With GGA-PBE, we obtain for intermetallic RhCo2 (space group P-6m2) (+2% uniaxial strain along [0001]) a volume of 12.4 Å³/atom.

With GGA-PBEsol, we obtain for ordered Sr0.5Ca0.5ZrO3 (space group P4/mmm) a volume of 14.0 Å³/atom.

With r²SCAN, we obtain for Ru2CoNi2Si10 (space group R3m) (at 4 GPa) a volume of 13.3 Å³/atom.

With GGA-PBEsol, we obtain for BaFe2HfO6 (space group R3) (-1.2% biaxial strain in the (0001) plane) a volume of 11.9 Å³/atom.

Calculations on ordered SrIn0.8Al0.2 (space group P4/mmm) with SevenNet-l3i5 (machine-learned potential) yield a volume of 33.1 Å³/atom.

Calculations on C2HfSi (space group P-6m2) with r2SCAN+rVV10 yield a volume of 13.0 Å³/atom.

With GGA-PBE, we obtain for O'3-NaNiO2 a volume of 10.2 Å³/atom. Measurements on it find a volume of 9.98 Å³/atom (diffraction).

With rVV10, we obtain for AgNO2 (space group Imm2) (+1.2% uniaxial strain along [100]) a volume of 13.7 Å³/atom. Measurements on unstrained AgNO2 (Imm2) find a volume of 14.10 Å³/atom (diffraction).

Calculations on Sc2SeTe2 (space group R3m) with MACE-MPA-0+D3(BJ) (machine-learned potential) yield a volume of 26.6 Å³/atom.

Calculations on HgPbSSe (space group P3m1) with PET-OMat-S (machine-learned potential) yield a volume of 33.7 Å³/atom.

Calculations on BeHgZn2Te4 (space group Pm) (+4.5% biaxial strain in the (001) plane) with MACE-MPA-0 (machine-learned potential) yield a volume of 31.2 Å³/atom.

With GFN1-xTB (tight binding), we obtain for Ga5AlP2As4 (space group R3) a volume of 23.1 Å³/atom.

With Stillinger-Weber (force field), we obtain for Hg2S6SeZn5 (space group R3m) (-2.25% biaxial strain in the (0001) plane) a volume of 21.1 Å³/atom.

Calculations on ordered Cd0.5Zn0.5Te (space group R3m) with LAK yield a volume of 33.7 Å³/atom.

With PBE+U, we obtain for intermetallic GdAu6In6 (space group C2/m) a volume of 21.7 Å³/atom.

Calculations on W2Ge (tungsten germanide) (space group Ibam) with r²SCAN yield a volume of 15.3 Å³/atom.